At the rVV10 level, Zr3Se4Te2 (space group P3m1) shows a ΔHf of -1.2 eV atom⁻¹.

According to EAM (force field), CoCu (space group #12) (remark: without LO-TO splitting) has a highest phonon wavenumber at q = 0 (without LO–TO splitting) of 300 cm-1.

According to SevenNet-0 (machine-learned potential), TaRhCo₂ (space group #123) has a bulk modulus of 223 GPa.

At the GGA-PBE level, ellisite (Tl3AsS3) (space group R3m) (at 4 GPa) shows an average volume per atom of 25 Å3/atom. Measurements on Tl3AsS3 (R3m) at ambient pressure find a volume of 26.41 Å³/atom (diffraction).